Computed values

G0W0 with spin-orbit coupling gives Be2Sn3Se3S3Cl4 (P2/m) a calculated electronic band gap of 1.87 eV.
DD-r2SCANH with spin-orbit coupling predicts that monoclinic CuMgInTe3 (Cm, No. 8) has a calculated electronic band gap of 1.38 eV.
HSE06 gives tetragonal copper aluminum oxide (CuAlO2) (P4_12_12, No. 92) a calculated electronic band gap of 2.91 eV.
an optimally tuned hybrid with spin-orbit coupling predicts that orthorhombic Al5As3S3 (Pna2_1, No. 33) has a calculated electronic band gap of 3.68 eV.
HSE06 gives orthorhombic Ga3AlN4 (Pmn2_1, No. 31) a calculated electronic band gap of 3.82 eV. Experiment gives Ga3AlN4 (alloy, P63mc) a band gap of 3.95 eV (film, 106 nm, 300 K, spectroscopic ellipsometry).
HSE06+D3 predicts that B3AsP2 (Imm2) has a calculated electronic band gap of 1.79 eV.
r2SCAN gives antiperovskite La3SnN a calculated electronic band gap of 0.00 eV.
HSE06 predicts that monoclinic B2S2O9 (C2, No. 5) has a calculated electronic band gap of 9.10 eV.
r2SCAN predicts that tetragonal Sm3Ru4Ge13 (P-4m2, No. 115) (remark: 4f levels left out) has a calculated electronic band gap of 0.00 eV.
r2SCAN predicts that Al4AsP3 (P2/m) has a calculated electronic band gap of 1.41 eV.
HSE06 predicts that tetragonal TlInTeO6 (P-42_1m, No. 113) has a calculated electronic band gap of 1.15 eV.
HSE06 gives monoclinic In3AsSe3 (Cm, No. 8) a calculated electronic band gap of 0.91 eV.
r2SCAN+rVV10 predicts that orthorhombic BaSrTa2O4N2 (Cmc2_1, No. 36) has a calculated electronic band gap of 0.99 eV. As measured, BaSrTa2O4N2 (alloy, Pm-3m) has a band gap of 1.95 eV (diffuse reflectance).
HSE06 predicts that tetragonal Ca4PbS5 (I4/m, No. 87) has a calculated electronic band gap of 2.75 eV.
HSE06 gives cubic LiGdCu8Sb6F48 (Fm-3m, No. 225) a calculated electronic band gap of 0.97 eV.
HSE06 gives tetragonal Na2Al2SnAs4 (P-42_1m, No. 113) a calculated electronic band gap of 0.16 eV.